Formula, Space group, System, Method, Calculated band gap [eV], experiment
monoclinic ScZrCoSi2 (001), No. 12, 8.2 Å thick film, HSEsol, 0.00, -
monoclinic Y6Bi5Te (010), No. 12, 6.6 Å thick film, HSE06, 0.00, -
hexagonal Ba3SnN, No. 194, -, HSE06, 0.00, -
monoclinic Ga2Se3S2, No. 8, -, SCAN, 2.23, -
Ti2Ta2NbRu5, P4/mmm, -, HSE06, 0.00, -
tetragonal Li4MgZnCd2As4, No. 121, -, HSE06, 1.32, -
Rb2TeO2F4, -, "(110) thin film, ~10 Å thick ({10-10} of the parent hexagonal lattice)", HISS, 6.08, -
monoclinic Ge4SSe3, No. 11, "two-dimensional structure, 3L", rVV10, 1.11, "GeS0.25Se0.75 (alloy, Pnma): band gap = 1.27 eV (nanostructure, diffuse reflectance)"
NbVRu2, P4/mmm, "(110) surface, 8.2 Å film", HSE06, 0.00, -
monoclinic Ge3Si2C, No. 8, -, HSE06, 0.00, -
Ba2Sr2Pd2Au, R3m, -, GGA-PBEsol, 0.00, -
HgZnS2, -, "(110) thin film, ≈8-Å-thick layer with the outermost S substituted by Se, indices in the ordered crystal's lattice basis", N12-SX, 2.42, -